Calculated properties

| compound | space group | system | method | result | measured |
|---|---|---|---|---|---|
| KKrTeF7 | Cmcm | - | HSE | calculated bandgap 5.18 eV | - |
| Ag3NiF6 | P21/c | - | r2SCAN+U | enthalpy of formation -1.56 eV per atom | - |
| RhAsSe3 | R-3 | - | rev-vdW-DF2 | enthalpy of formation -0.15 eV per atom | - |
| BaSn2As2 | P63/mmc | no spin | r²SCAN | crystallographic density Dx 5.88 g cm⁻³; cohesive energy (E_coh) 3.48 eV per atom; electronic density of states at the Fermi level N(EF) 0.02 per eV per atom | - |
| Er2Te4O11 | C2/c | - | r²SCAN | mean atomic volume 14.2 Å^3/atom | volume 14.23 Å³/atom (diffraction) |
| BeTa4N5 | R3m | - | r²SCAN | enthalpy of formation -1.25 eV per atom | - |
| LuSn2NbO6 | R3m | - | r²SCAN | enthalpy of formation -2.46 eV per atom | - |
| wolframite-type MnMoO4 | P2/c | - | derived from the filling of voids (a learned potential's choice of filling) | theoretical specific capacity for lithium insertion 121 mAh/g | - |
| Pd(BF4)F3 | P2/c | - | r²SCAN | mean atomic volume 14.1 Å^3/atom | - |
| YCo4Cu | Cmmm | - | r²SCAN | crystallographic density Dx 7.77 g cm⁻³; cohesive energy (E_coh) 4.54 eV per atom; electronic density of states at the Fermi level N(EF) 0.695 per eV per atom | - |
| CsKAu2 | C2/c | - | HSE | calculated minimum vertical gap between the valence and conduction bands 1.51 eV | - |
| LiSc3Al3Si2 | P-62m | - | r²SCAN | modulus of rigidity 67 GPa; Young modulus 161 GPa | - |
| FeRhO3 | R3c | - | r²SCAN | magnetisation μ_0M computed with the r²SCAN functional 0.00 T | - |
| AgYS2 | I41md | - | GGA-PBE | crystallographic density Dx 4.86 g cm⁻³; energy above the convex hull of competing phases 29 meV per atom; cohesive energy (E_coh) 4.54 eV per atom | - |
| lithium aluminum diselenide (LiAlSe2) | Pna21 | - | r2SCANh | calculated bandgap 4.40 eV | band gap 3.6 eV (powder, optical band gap) |
| anhydrous beryllium sulfate (BeSO4) | F-43m | - | r²SCAN | mean atomic volume 14.8 Å^3/atom | BeSO4 (I-4): volume 11.59 Å³/atom (diffraction) |
| NaSrYI6 | P-31c | - | GGA-PBE | enthalpy of formation -1.49 eV per atom | - |
| germanium(II) fluoride (GeF2) | Cmc21 | - | DD-r2SCANH with spin-orbit coupling | minimum direct energy gap less the fundamental gap with the dielectric-dependent hybrid DD-r²SCANH 0.17 eV | - |
| MoTcS2Br2 | Imm2 | - | r²SCAN | crystallographic density Dx 5.47 g cm⁻³; energy above the convex hull of competing phases 74 meV per atom; cohesive energy (E_coh) 4.17 eV per atom | - |
| RbOsO3 | R-3m | - | r²SCAN | crystallographic density Dx 7.48 g cm⁻³; energy above the convex hull of competing phases -27 meV per atom; cohesive energy (E_coh) 4.89 eV per atom | - |
| tungsten(III) fluoride (WF3) | Pm-3m | - | PBE0 | calculated minimum vertical gap between the valence and conduction bands 4.65 eV; crystallographic density Dx 5.80 g cm⁻³ | - |
| Co2Ni2PdZn5 | P4/mmm | - | r²SCAN | total magnetic moment per atom 0.33 μB/atom | - |
| Zr3V5N4 | Pmm2 | - | GGA-PBE | total magnetic moment per atom 0.00 μB/atom | - |
| FeGeF8 | C2/m | - | r2SCAN+U | energy above the convex hull of competing phases 30 meV per atom | - |
| Tl2MnF5·H2O | Cmcm | - | r2SCAN+U+rVV10 | enthalpy of formation -2.06 eV per atom | - |
| LiNi2O4 | Fd-3m | double counting: fixed, kelvin: 600 | PBEsol+DMFT at 600 K with a fixed double counting | magnetic-ion contribution to the states at the poorer edge of the DMFT gap (0 if there is no gap or a wide band sets it) 0.0 % | - |
| Ra3PtSn | Pnma | - | r²SCAN | crystallographic density Dx 7.24 g cm⁻³; energy above the convex hull of competing phases 21 meV per atom; cohesive energy (E_coh) 3.33 eV per atom; electronic density of states at the Fermi level N(EF) 0.06 per eV per atom | - |
| CsRbPdI4 | I-4m2 | - | r2SCAN+rVV10 | mean atomic volume 46.7 Å^3/atom | - |
| Sr2LaBiO6 | P21 | - | GGA-PBE | total magnetic moment per atom 0.00 μB/atom | - |
| Sr2CuO2Br | R-3m | - | r2SCAN+rVV10 | total magnetic moment per atom 0.00 μB/atom | - |
| KHfReO6 | Ima2 | - | r²SCAN | calculated bandgap 2.46 eV | - |
| vacancy-ordered double perovskite rubidium hexachlorohafnate | Fm-3m | - | HSE | calculated minimum vertical gap between the valence and conduction bands 5.41 eV | - |